First-principles data

La1 Lu2 O6 Y1 [P3̄m1, no. 164]
functional: MACE-MPA-0 (machine-learned potential)
Voigt–Reuss–Hill shear modulus: 58.73 GPa
Hill-averaged Young's modulus: 154.4 GPa
second-order elastic constant C11: 231.4 GPa
second-order elastic constant C12: 128.1 GPa
second-order elastic constant C13: 84.52 GPa
second-order elastic constant C33: 205.3 GPa

I3 Rb1 [I4/mmm, no. 139]
functional: PET-MAD-S 1.6 (machine-learned potential)
Voigt–Reuss–Hill shear modulus: 4.23 GPa
Hill-averaged Young's modulus: 11.38 GPa
second-order elastic constant C11: 36.58 GPa
second-order elastic constant C12: 27.47 GPa
second-order elastic constant C13: 2.32 GPa
second-order elastic constant C33: 9.50 GPa

2H delafossite CuAlO₂
functional: r2SCAN
Voigt–Reuss–Hill shear modulus: 88.43 GPa
Hill-averaged Young's modulus: 229.4 GPa
second-order elastic constant C11: 319.0 GPa
second-order elastic constant C12: 81.43 GPa
second-order elastic constant C13: 90.83 GPa

Hg1 Se2 Te2 Zn3 [P3m1, no. 156]
functional: Stillinger-Weber (force field)
Voigt–Reuss–Hill shear modulus: 23.00 GPa
Hill-averaged Young's modulus: 61.52 GPa
second-order elastic constant C11: 101.5 GPa
second-order elastic constant C12: 51.69 GPa
second-order elastic constant C13: 43.09 GPa
second-order elastic constant C33: 90.86 GPa

Al3 As2 Ga2 Sb3 [R3m, no. 160]
functional: PET-OMat-S (machine-learned potential)
Voigt–Reuss–Hill shear modulus: 31.21 GPa
Hill-averaged Young's modulus: 78.04 GPa
second-order elastic constant C11: 96.90 GPa
second-order elastic constant C12: 30.99 GPa
second-order elastic constant C13: 26.13 GPa
second-order elastic constant C33: 109.0 GPa

Ge2 Si2 Sn1 [Cm, no. 8]
functional: MACE-MPA-0 (machine-learned potential)
Voigt–Reuss–Hill shear modulus: 31.65 GPa
Hill-averaged Young's modulus: 82.11 GPa
ν_H: 0.297
H_V (empirical estimate): 4.779 GPa
v_L (polycrystal): 4.989 km/s
transverse wave speed c_T in a polycrystalline solid: 2.680 km/s

ilmenite-type ZnSnO₃ [R3̄, no. 148]
functional: PBE
Voigt–Reuss–Hill shear modulus: 34.19 GPa
Hill-averaged Young's modulus: 94.96 GPa
second-order elastic constant C11: 264.5 GPa
second-order elastic constant C12: 130.1 GPa
second-order elastic constant C13: 81.87 GPa

Cd1 Hg1 S1 Se1 [P3m1, no. 156]
functional: Stillinger-Weber (force field)
Voigt–Reuss–Hill shear modulus: 28.42 GPa
Hill-averaged Young's modulus: 73.17 GPa
second-order elastic constant C11: 96.49 GPa
second-order elastic constant C12: 38.15 GPa
second-order elastic constant C13: 35.97 GPa
second-order elastic constant C33: 103.4 GPa

wurtzite AlN [P63mc], at 10 GPa
functional: PBEsol+D3(BJ)
Voigt–Reuss–Hill shear modulus: 119.2 GPa
Hill-averaged Young's modulus: 308.0 GPa
second-order elastic constant C11: 427.6 GPa
second-order elastic constant C12: 187.5 GPa
second-order elastic constant C13: 154.7 GPa
lab value: AlN (P63mc) at ambient pressure: shear modulus 131 GPa (ceramic, average over several tests, plate impact tests), Young's modulus 310 GPa (ceramic, 99.8% pure); AlN (wurtzite, P63mc) at ambient pressure: C11 411 GPa (single crystal, Brillouin scattering), C12 145 GPa, C13 99 GPa (298 K)

zinc-blende GaP [F-43m]
functional: GFN1-xTB (tight binding)
Voigt–Reuss–Hill shear modulus: 39.46 GPa
Hill-averaged Young's modulus: 99.35 GPa
second-order elastic constant C11: 105.6 GPa
second-order elastic constant C12: 50.26 GPa
second-order elastic constant C44: 50.07 GPa
ν_H: 0.259
lab value: shear modulus 55.3 GPa (isotropic average of measured elastic constants), Young's modulus 142 GPa, C11 141.2 GPa (zincblende, single crystal, 300 K, n-type, 1-8e16 cm-3), C12 62 GPa (zincblende, 300 K), C44 71.2 GPa, Poisson's ratio 0.31 (single crystal)

Al3 O6 V1 [R3, no. 146]
functional: PET-OMat-S (machine-learned potential)
Voigt–Reuss–Hill shear modulus: 113.6 GPa
Hill-averaged Young's modulus: 290.4 GPa
second-order elastic constant C11: 396.3 GPa
second-order elastic constant C12: 165.3 GPa
second-order elastic constant C13: 119.0 GPa
second-order elastic constant C33: 367.1 GPa

Al4PAs3 [Amm2]
functional: GFN1-xTB (tight binding)
Voigt–Reuss–Hill shear modulus: 30.39 GPa
Hill-averaged Young's modulus: 79.45 GPa
ν_H: 0.307
H_V (empirical estimate): 4.590 GPa
v_L (polycrystal): 5.580 km/s
transverse wave speed c_T in a polycrystalline solid: 2.945 km/s

Al4 As1 P3 [P4̄3m, no. 215]
functional: GFN1-xTB (tight binding)
Voigt–Reuss–Hill shear modulus: 35.76 GPa
Hill-averaged Young's modulus: 91.61 GPa
second-order elastic constant C11: 101.2 GPa
second-order elastic constant C12: 53.91 GPa
second-order elastic constant C44: 47.23 GPa
ν_H: 0.281

Ga4 In1 N5 [R3m, no. 160]
functional: PET-OMat-S (machine-learned potential)
Voigt–Reuss–Hill shear modulus: 90.98 GPa
Hill-averaged Young's modulus: 227.3 GPa
second-order elastic constant C11: 289.5 GPa
second-order elastic constant C12: 84.81 GPa
second-order elastic constant C13: 68.83 GPa
second-order elastic constant C33: 337.1 GPa

Pt3Au2CuSn6 [P-3m1]
functional: PET-OMat-S (machine-learned potential)
Voigt–Reuss–Hill shear modulus: 22.00 GPa
Hill-averaged Young's modulus: 61.10 GPa
second-order elastic constant C11: 106.7 GPa
second-order elastic constant C12: 79.53 GPa
second-order elastic constant C13: 74.58 GPa
second-order elastic constant C33: 163.3 GPa

Zn2HfSnO6 [R3]
functional: MACE-MPA-0 (machine-learned potential)
Voigt–Reuss–Hill shear modulus: 78.88 GPa
Hill-averaged Young's modulus: 197.1 GPa
second-order elastic constant C11: 277.0 GPa
second-order elastic constant C12: 107.3 GPa
second-order elastic constant C13: 70.16 GPa
second-order elastic constant C33: 173.8 GPa

InAl3O6 [Cm]
functional: MACE-MPA-0 (machine-learned potential)
Voigt–Reuss–Hill shear modulus: 56.93 GPa
Hill-averaged Young's modulus: 152.5 GPa
ν_H: 0.339
v_L (polycrystal): 7.195 km/s
transverse wave speed c_T in a polycrystalline solid: 3.551 km/s
Θ_D (elastic): 538.1 K

Pd5 Zr1 [F4̄3m, no. 216]
functional: EAM (force field)
Voigt–Reuss–Hill shear modulus: 46.81 GPa
Hill-averaged Young's modulus: 129.5 GPa
second-order elastic constant C11: 231.3 GPa
second-order elastic constant C12: 161.4 GPa
second-order elastic constant C44: 56.91 GPa

Al1 O3 Y1 [R32, no. 155]
functional: MACE-MPA-0+D3(BJ) (machine-learned potential)
Voigt–Reuss–Hill shear modulus: 78.51 GPa
Hill-averaged Young's modulus: 205.8 GPa
second-order elastic constant C11: 317.8 GPa
second-order elastic constant C12: 145.2 GPa
second-order elastic constant C13: 122.2 GPa
second-order elastic constant C33: 238.1 GPa

Cd1 Co4 O5 [Cm, no. 8]
functional: PET-OMat-S (machine-learned potential)
Voigt–Reuss–Hill shear modulus: 28.14 GPa
Hill-averaged Young's modulus: 78.18 GPa

Ba3 Se1 Te2 [P3m1, no. 156], P3m1 order with 31% unlike pairs
functional: PET-OMat-S (machine-learned potential)
Voigt–Reuss–Hill shear modulus: 15.91 GPa
Hill-averaged Young's modulus: 40.50 GPa
frequency of the highest optical mode at Γ in the computed cell: 144.9 cm-1
energy relative to the P6̄m2 ordering with 38% unlike pairs: -6.637 meV/atom

Y6SiC2Pb [P4/mmm]
functional: PET-OMAD-S (machine-learned potential)
Voigt–Reuss–Hill shear modulus: 65.20 GPa
Hill-averaged Young's modulus: 153.9 GPa
second-order elastic constant C11: 189.2 GPa
second-order elastic constant C12: 25.99 GPa
second-order elastic constant C13: 25.35 GPa
second-order elastic constant C33: 190.1 GPa

O4 Si1 Ti1 [P2, no. 3]
functional: rigid-ion Morse (force field)
Voigt–Reuss–Hill shear modulus: 23.57 GPa
Hill-averaged Young's modulus: 49.52 GPa

wurtzite SiGe [P63mc]
functional: Tersoff (force field)
Voigt–Reuss–Hill shear modulus: 56.95 GPa
Hill-averaged Young's modulus: 140.0 GPa
ΔE relative to P3m1: 1.14 meV/atom